DFT results

With DFT-PBEsol, we obtain for RbCdBiI₆ [P312, no. 149] (at 1.5 GPa) a theoretical direct band gap of 2.585 eV.
Calculations on Cs2GeClBr5 [I4mm] with DFT-r2SCAN yield a theoretical direct band gap of 1.311 eV.
Calculations on Mg₃Zn₄S₅Se₂ [R3m, no. 160] (+3.6% shear strain between [0001] and [11-20]) with DFT-PBEsol yield a theoretical direct band gap of 1.732 eV.
Calculations on α-MoTe₂ (-1% uniaxial strain along [1-100]) with DFT-HSE06 yield a theoretical direct band gap of 1.444 eV. When unstrained MoTe2 (P63/mmc) is measured, the smallest direct gap is 1.03 eV (room-temperature photoluminescence).
Calculations on Rb₂SnBr₆ [I4/m, no. 87] with B1WC yield a theoretical direct band gap of 2.467 eV.
Calculations on ordered Ga₀.₇₅Al₀.₂₅P₀.₇₅Sb₀.₂₅ [Cm, no. 8] with DFT-HSE06 yield a theoretical direct band gap of 1.420 eV.
With DFT-HSE06, we obtain for NaSrBi [F-43m] a theoretical direct band gap of 1.464 eV.
Calculations on YGa₄AlN₆ [P3m1, no. 156] with DFT-r2SCAN yield a theoretical direct band gap of 2.337 eV.
With DFT-HSE06, we obtain for PtP2 [Pa-3] (on the lattice of PtAs2) a theoretical direct band gap of 1.583 eV.
Calculations on BeO [P42/mnm] (+1% uniaxial strain along [001]) with r²SCAN-L yield a theoretical direct band gap of 7.605 eV. As measured, unstrained BeO (wurtzite, P63mc) has a band gap of 10.59 eV.
With DD-RSH-CAM, we obtain for K₂SnH₆ [P3̄m1, no. 164] a theoretical direct band gap of 3.467 eV.
With DD-RSH-CAM, we obtain for tetragonal PbTiO₃ [P4mm, no. 99] (-0.75% uniaxial strain along [110]) a theoretical direct band gap of 4.281 eV.
Calculations on PSF₃ [Pmn2₁, no. 31] (at 1 GPa) with DD-PBE0 yield a theoretical direct band gap of 8.709 eV.
Calculations on ordered Mg₀.₂₅Cd₀.₇₅S₀.₂₅Te₀.₇₅ [R3m, no. 160] with B3LYP yield a theoretical direct band gap of 1.659 eV.
With B1WC, we obtain for pyroxene-type BiGaO₃ (+1.5% biaxial strain in the (010) plane, other dimensions held) a theoretical direct band gap of 3.088 eV.
With DFT-HSE06, we obtain for ordered Mg₀.₂₅Zn₀.₇₅S [P4̄3m, no. 215] (on the lattice of Zn3CdS4) a theoretical direct band gap of 3.445 eV. When Mg0.25Zn0.75S (alloy, P63mc) is measured, the band gap is 3.95 eV (film, 300 K, optical transmission).